DFT results

ZrNbNi2 [No. 6], -3.6% uniaxial strain along [010] by LDA -> near-Fermi-level density of states (DOS, window half-width ≈ 0.2 eV) 1.110 states/eV per atom, average Fermi velocity 2.133 10⁵ m/s
Na2Nb4O11 [No. 12] by PBEsol -> average first-shell bond length around the Na site 2.297 angstrom
BiNiO3 [R3c], spins alternating (0001) planes by PBE -> total energy minus that of the run with ferromagnetic starting moments 17.07 meV per Ni atom
InBN2 [No. 156] by PET-OMAD-S (machine-learned potential) (remark: doubtful: the cell is unstable against strain in DFT) -> elastic stiffness c11 85.99 GPa, elastic stiffness c12 259.1 GPa, elastic stiffness c13 109.6 GPa, elastic stiffness c33 544.1 GPa, elastic stiffness c44 62.63 GPa
TiSiC2 [No. 160], -1% uniaxial strain along [0001] by PET-OMat-S (machine-learned potential) (remark: without LO-TO splitting) -> maximum zone-center phonon frequency (no LO-TO splitting) 742 1/cm
KLiS [P63/mmc] by PET-OMAD-S+D3(BJ) (machine-learned potential) -> bulk modulus B0 33 GPa
FeO [No. 119], at 1.5 GPa by MS2 -> near-Fermi-level density of states (DOS, window half-width ≈ 0.4 eV) 0.369 states/eV per atom, max. atomic spin moment ms 2.982 μB; vs experimental value: FeO (Fm-3m): ordered moment = 4.03 μB (for Fe, for the composition Fe₀.₉₉O, at 8 K, by neutron diffraction, on a powder)
MgCdZn2O4 [No. 25], -3% biaxial strain in the (100) plane by RPBE -> theoretical bandgap 1.0 eV